Calculated properties

HfZr3N4 [P-3m1], Ti substituting for Zr (site 1 of 3), 16.7% Ti / GGA-PBE / electronic density of states near the Fermi level (within about 0.4 eV): 0.272 states/eV per atom
Ti3IrSi4 [Pm], Si-site Ge (site 2 of 4), 25% Ge-doped / GGA-PBEsol (remark: doubtful: the average over energy may be far from the value at the Fermi level itself, and can even change the other way) / electronic density of states near the Fermi level (within about 0.4 eV): 0.556 states/eV per atom
ZnBi [Pbca] / AM05 / electronic density of states near the Fermi level (within about 0.4 eV): 0.134 states/eV per atom
Hf3C2N [I4/mmm], neutral C-on-N antisite, 30-atom cell / optB88-vdW / electronic density of states near the Fermi level (within about 0.4 eV): 0.181 states/eV per atom
CaMg14Nb [P-6m2], neutral Mg interstitial, 48-atom cell / GGA-PBE / electronic density of states near the Fermi level (within about 0.4 eV): 0.512 states/eV per atom
TiAl3O6 [R3] / BLYP (remark: doubtful) / electronic density of states near the Fermi level (within about 0.4 eV): 0.317 states/eV per atom / spin polarization ratio near the Fermi energy: 99.13 %
TiCoSi [P-62m], Si-site As (next to 6 Co and 3 Ti), 16.7% As-doped / BLYP / electronic density of states near the Fermi level (within about 0.4 eV): 0.854 states/eV per atom
Ti2NbTa2C5 [C2/m], B substituting for C (next to 1 Nb, 2 Ta and 3 Ti), 10% B / GGA-PBE / electronic density of states near the Fermi level (within about 0.4 eV): 0.315 states/eV per atom
rock-salt hafnium nitride [Fm-3m] / GGA-PBEsol / electronic density of states near the Fermi level (within about 0.4 eV): 0.300 states/eV per atom
TiCoNiAl [P4mm] / GGA-PBE / electronic density of states near the Fermi level (within about 0.4 eV): 0.808 states/eV per atom / spin polarization ratio near the Fermi energy: 4.27 % / maximum local spin moment: 0.688 μ_B
6R-calcium disilicide [R-3m] / r2SCAN+D3(BJ) / electronic density of states near the Fermi level (within about 0.4 eV): 0.148 states/eV per atom
IrNi3GeSi3 [Pm], Al substituting for Si (next to 2 Ge, 1 Ir and 5 Ni), 1 in 12 / r2SCAN meta-GGA / electronic density of states near the Fermi level (within about 0.4 eV): 0.267 states/eV per atom
GaAl5N3As3 [P3m1] / DFT-LDA / electronic density of states near the Fermi level (within about 0.4 eV): 0.088 states/eV per atom
Ti7NbC4 [R3m], C-site Cl (next to 1 Nb and 5 Ti), 25% Cl-doped / GGA-PBE / electronic density of states near the Fermi level (within about 0.4 eV): 0.735 states/eV per atom
ordered In0.2Al0.8 [I4/mmm], neutral B interstitial defect, 25 atoms per supercell / DFT-LDA (remark: doubtful: the k-mesh, or the interpolation on it, may be too coarse) / electronic density of states near the Fermi level (within about 0.4 eV): 0.422 states/eV per atom
nickel(II) sulfide [P-3m1], neutral Ni vacancy, 36 atoms per supercell / GGA-PBE / electronic density of states near the Fermi level (within about 0.4 eV): 0.752 states/eV per atom
ordered W0.5Mo0.5Si2 [Imma] / GGA-PBEsol / electronic density of states near the Fermi level (within about 0.4 eV): 0.123 states/eV per atom
Fe7Co [Im-3m] / LAK / electronic density of states near the Fermi level (within about 0.4 eV): 0.542 states/eV per atom / spin polarization ratio near the Fermi energy: -59.65 % / maximum local spin moment: 2.815 μ_B
Ni [Fm-3m] / GGA-PBEsol / electronic density of states near the Fermi level (within about 0.4 eV): 1.524 states/eV per atom / spin polarization ratio near the Fermi energy: -65.84 % / maximum local spin moment: 0.635 μ_B / directionally averaged bare plasma frequency: 7.217 eV / direction-averaged ρλ: 3.924 10⁻¹⁶ Ω m² [measured: ordered moment 0.6 μB (fcc, for Ni, 0 K, neutron diffraction), plasma energy 4.9 eV; Ni (Fm-3m): product of resistivity and mean free path 18.3 10⁻¹⁶ Ω m² (film, 295 K, by Fuchs' model, Fuchs-Sondheimer fit of resistivity against thickness)]
HfOs [R-3m], neutral Hf vacancy, under +2% of biaxial strain in the (111) plane, 32-atom cell / GGA-PBE / electronic density of states near the Fermi level (within about 0.4 eV): 0.337 states/eV per atom
CoNiSi4 [P4/mmm], Ni-site Pt, sublattice concentration 1/4 / GGA-PBEsol / electronic density of states near the Fermi level (within about 0.4 eV): 0.198 states/eV per atom
ordered InP0.5Sb0.5 [R3m] / PBE+D3(BJ) / electronic density of states near the Fermi level (within about 0.4 eV): 0.078 states/eV per atom
Co2PtCu4 [R3m], Cu-site Ag (site 2 of 4), biaxial ε_∥ = -3.6% on (0001), 6.25% Ag / GGA-PBEsol / electronic density of states near the Fermi level (within about 0.4 eV): 0.775 states/eV per atom / spin polarization ratio near the Fermi energy: -51.33 % / total magnetic moment per cell: 13.22 μ_B / maximum local spin moment: 1.672 μ_B
CsMn2P2 [I4/mmm], neutral Mn vacancy, 25 atoms per supercell / GGA-PBEsol / electronic density of states near the Fermi level (within about 0.4 eV): 0.629 states/eV per atom / spin polarization ratio near the Fermi energy: -45.57 % / total magnetic moment per cell: 16.08 μ_B / maximum local spin moment: 1.728 μ_B
ordered Zr0.5Ti0.5N [R-3m] / r2SCAN meta-GGA / electronic density of states near the Fermi level (within about 0.4 eV): 0.367 states/eV per atom
CaIn2Si2 [P2], Si-site Sb (5-fold site), sublattice concentration 1/12 / GGA-PBE / electronic density of states near the Fermi level (within about 0.4 eV): 0.199 states/eV per atom
rock-salt TiN [Fm-3m] / rSCAN / electronic density of states near the Fermi level (within about 0.4 eV): 0.409 states/eV per atom
TaW3Si8 [Fmmm], Si-site Al (next to 5 Si and 5 W), sublattice concentration 1/16 / WC / electronic density of states near the Fermi level (within about 0.4 eV): 0.256 states/eV per atom
Ta2NbV3N6 [P-6] / DFT-LDA / electronic density of states near the Fermi level (within about 0.4 eV): 0.243 states/eV per atom
BiTaS4 [Cm], neutral Ta vacancy, 36 atoms per supercell / DFT-LDA / electronic density of states near the Fermi level (within about 0.4 eV): 0.261 states/eV per atom
bcc chromium / r2SCAN meta-GGA (remark: doubtful) / electronic density of states near the Fermi level (within about 0.4 eV): 0.676 states/eV per atom
LaPd2As2 [I4/mmm], neutral La interstitial, 25-atom cell / GGA-PBE / electronic density of states near the Fermi level (within about 0.4 eV): 0.378 states/eV per atom